1. PdTe2 (space group P-3m1), at 1.5 GPa: GGA-PBE volume 24.5 Å³ per atom [expt.: PdTe2 (P-3m1) at ambient pressure: volume = 23.90 Å³/atom (113 K, diffraction)]
2. PbSi4C3Ge2 (space group R3m): GFN1-xTB (tight binding) volume 16.1 Å³ per atom
3. BaPbTi2O6 (space group Fm-3m): HSE calculated band gap 3.09 eV
4. lonsdaleite Ge, -1.6% biaxial strain in the (10-10) plane: GFN1-xTB (tight binding) lowest optical phonon at the zone centre (negative if imaginary) 45.47 cm⁻¹
5. HgZnSe2 (space group R3m), +0.8% biaxial strain in the (11-20) plane: GGA-PBE strain normal to the (11-20) plane -0.719 %
6. Cu15Al4 (space group P4/mmm), +3% biaxial strain in the (001) plane: EAM (force field) volume 12.6 Å³ per atom
7. TaWB2 (space group R-3m): rSCAN density of states within about 0.2 eV of the Fermi level 0.339 states/eV per atom, mean Fermi velocity 5.231 10⁵ m/s
8. AuTlSeTe (space group P3m1), at 2 GPa: GGA-PBE (remark: doubtful) density of states within about 0.2 eV of the Fermi level 0.337 states/eV per atom
9. Li4Fe4PAs3 (space group Amm2): GGA-PBEsol volume 13.8 Å³ per atom
10. TaNbC2 (space group P-6), at 2.5 GPa: GGA-PBE density of states within about 0.4 eV of the Fermi level 0.532 states/eV per atom
11. InSb (space group P4/mmm): MACE-MPA-0 (machine-learned potential) volume 28.0 Å³ per atom [expt.: InSb (F-43m): volume = 33.85 Å³/atom (diffraction)]
12. CuMoP2S6 (space group C2): rev-vdW-DF2 density 3.537 g/cm³, mean distance to the nearest neighbour 2.131 Å, lattice constant a 5.905 Å, lattice constant b 10.38 Å, lattice constant c 6.621 Å, β of the conventional cell 106.8 °
13. Cd5SeTe4 (space group I-4): DFT-LDA mean electron effective mass 0.04 electron masses
14. PbTi2HfO6 (space group P4/mmm): r2SCAN+rVV10 density of states within about 0.2 eV of the Fermi level 0.441 states/eV per atom, spin polarisation near the Fermi level 66.12 %, largest spin moment on one atom 0.547 μB
15. SrGa2Se4 (space group Cccm): rSCAN volume 27.2 Å³ per atom
16. Cu6SbSn (space group P4/mmm): SevenNet-l3i5 (machine-learned potential) volume 14.6 Å³ per atom
17. AuCu3-type LaSn3: GGA-PBE bulk modulus 51 GPa [expt.: bulk modulus = 51.5 GPa (295 K, from elastic constants of the neutron phonon dispersion)]
18. TiSi2O6 (space group C2), +1.5% biaxial strain in the (001) plane, other dimensions held: HSEsol calculated smallest direct gap 5.889 eV
19. MgZnO2 (space group R-3m): DFT-LDA (remark: doubtful: it includes the strain energy of another functional's geometry) energy relative to the C2/m order 8.272 meV/atom
20. MnFeCl4, sheet: r²SCAN work function 5.30 eV
21. AlBP2 (space group P1), P1 order: HSE06@PBE calculated band gap 1.43 eV
22. MgSnO2 (space group P4mm): rev-vdW-DF2 formation energy -1.95 eV per atom
23. tetragonal GeO2: GGA-PBEsol formation energy -1.76 eV per atom [expt.: formation enthalpy = -580.1 kJ/mol (298.15 K)]
24. AgCu5Pb2 (space group Amm2), on the lattice of AgCu5Sn2: GGA-PBEsol density of states within about 0.2 eV of the Fermi level 0.268 states/eV per atom